Simulation summary

With r²SCAN, we obtain for Al1 Fe2 Mn1 in I4/mmm a magnetization of 0.00 T and an abs(P(EF)) of 0.00 %. When Al1 Fe2 Mn1 (Fm-3m) is measured, the saturation moment per atom is 0.395 μB (magnetization). With r²SCAN-L, we obtain for N1 Zr3 in R3̄c a magnetization of 0.00 T and an abs(P(EF)) of 0.00 %.